DFT results

| formula | symmetry | case | functional | volume per atom [Å³ per atom] | measured |
|---|---|---|---|---|---|
| Zr2CN | #51 | - | rSCAN | 12.5 | - |
| SiGe | #69 | at 2 GPa | PET-OMAD-S (machine-learned potential) | 21.9 | - |
| Ag2HgGeTe3S | Cm | - | DFT-HSE06 | 30.2 | - |
| Hf2ZrTiO8 | Cmm2 | -1.2% biaxial strain in the (001) plane | DFT-r2SCAN | 11.9 | - |
| Cd2HgZnS4 | R3m | - | DFT (LDA) | 22.9 | - |
| LaInCu2O4 | #10 | - | DFT-PBEsol | 15.7 | - |
| HfNi5 | Cmmm | - | DFT-HSE06 | 11.9 | - |
| α-SnS | - | -1.5% biaxial strain in the (001) plane | MACE-MPA-0 (machine-learned potential) | 25.8 | unstrained SnS (Pnma): volume 24.54 Å³/atom (diffraction) |
| Mg2Zn2SSe3 | #160 | - | LDA+U | 22.4 | - |
| CaSn2S3 | #164 | - | PET-MAD-S 1.6 (machine-learned potential) | 24.5 | - |
| GaAl3P3As | Amm2 | - | AM05 | 21.0 | - |
| Sr3VBiO8 | R3m | - | DFT-HSE06 | 15.6 | - |